GeBiSbTe4, neutral vacancy on the tellurium sublattice (V_Te) (next to 3 Bi) in a sheet, 28-atom simulation cell, with respect to the elemental phases / PBE / formation energy: 1.32 eV
PdPtSe4 [P21/c] / PET-OMAD-S (machine-learned potential) / formation energy: -0.27 eV/atom
rocksalt YbS(001) slab [Fm-3m], film thickness 14.1 Å / HSEsol (remark: 4f levels left out) / theoretical smallest direct gap: 2.784 eV
AgInI4 [P2/m] / HSE06 / theoretical band gap: 1.35 eV
Nb2TaC3 [P2/m], neutral vacancy on the niobium sublattice (V_Nb) (site 3 of 3), 24-atom simulation cell, with respect to the elemental phases / r²SCAN+SOC (remark: doubtful: it includes the strain energy of another functional's geometry) / formation energy: 4.55 eV
NaNO2 [Imm2], (110) surface, 6.1 Å film / revTPSS / theoretical smallest direct gap: 3.023 eV; vs measured: bulk NaNO2 (Imm2): optical gap 3.22 eV (77 K, optical absorption onset)
Cu3Li [I4/mmm] / PBE / density of states within about 0.2 eV of the Fermi level: 0.309 states/eV per atom / mean Fermi velocity: 8.903 10⁵ m/s
Cu, (111) slab, thickness ≈ 8 Å, Pd substituted for the outermost Cu / MS2 / density of states within about 0.2 eV of the Fermi level: 0.403 states/eV per atom
Na9Sb2P [C2/m], substitutional sulfur on the antimony site (S_Sb), sublattice concentration 1/4 / PBEsol / lattice constant a: 8.911 Å / lattice constant b: 15.57 Å / lattice constant c: 5.102 Å / mean distance from the doped site to its 14 nearest neighbours: 3.422 Å / change in volume per atom: -0.549 %
Ga4In3P5As2 [Cm], neutral vacancy on the phosphorus sublattice (V_P) (site 3 of 5), cell size N_atoms = 28 / r2SCAN / theoretical widest gap near the Fermi level: 0.256 eV / theoretical gap between filled and empty levels: 0.000 eV
SiSe2 [Ibam], neutral selenium-on-silicon antisite defect (Se_Si), 36-site supercell, μ_Se at the Se-rich limit / PBE+D3(BJ) / formation energy: 1.48 eV
Si2CGe [P3m1], (11-20) surface, 5.2 Å film / r2SCAN / work function: 4.72 eV